{"formula": "monteponite (cadmium(II) oxide)", "xc": "DFT-PBEsol", "cell parameter a [Å]": 4.687, "experiment": "a = 4.72 Å (rock salt, X-ray diffraction)"}
{"formula": "1T'-molybdenum(IV) telluride", "xc": "PBE+D3(BJ)", "cell parameter a [Å]": 6.332, "b-axis lattice constant [Å]": 3.460, "c [Å]": 13.20, "density [g cm⁻³]": 8.085, "average nearest-neighbor distance [Å]": 2.722, "lattice parameter β (conventional cell) [deg]": 94.20, "experiment": "a = 6.328, b = 3.477 Å (1T' monoclinic, 300 K, monoclinic setting, neutron powder diffraction, on the paper's own axes), density = 7.67 g/cm³ (β, monoclinic)"}
{"formula": "H4FeMnO4", "sg": "P2/m", "case": "Al substituting for Mn, 1 in 4", "xc": "rVV10", "remark": "not the ground state", "cell parameter a [Å]": 4.610, "b-axis lattice constant [Å]": 3.271, "c [Å]": 5.698, "average distance from the impurity site to the 6 nearest atoms [Å]": 1.938, "volume change per atom [%]": -2.032}
{"formula": "Ti₂MnCdO₆", "sg": "No. 7", "case": "In(Cd) center, site fraction 1/4", "xc": "DFT-PBEsol", "remark": "not the ground state", "cell parameter a [Å]": 5.191, "b-axis lattice constant [Å]": 5.361, "c [Å]": 9.145, "average distance from the impurity site to the 8 nearest atoms [Å]": 2.347, "volume change per atom [%]": -0.659}
{"formula": "CdGeAs2", "sg": "Aem2", "xc": "DFT-r2SCAN", "cell parameter a [Å]": 8.429, "b-axis lattice constant [Å]": 8.383, "c [Å]": 11.56}
{"formula": "Si₅C₂Ge₂Sn", "sg": "No. 160", "xc": "DFT-r2SCAN", "cell parameter a [Å]": 3.631, "c [Å]": 46.07}
{"formula": "Co₂Ta₉S₆", "sg": "No. 189", "xc": "DFT-PBE", "cell parameter a [Å]": 10.28, "c [Å]": 3.346, "density [g cm⁻³]": 10.52, "average nearest-neighbor distance [Å]": 2.463, "average distance between Co and its 6 nearest neighbours [Å]": 2.485}
{"formula": "Zr₂HfN₃", "sg": "No. 59", "xc": "DFT-PBE", "cell parameter a [Å]": 3.231, "b-axis lattice constant [Å]": 4.575, "c [Å]": 9.726}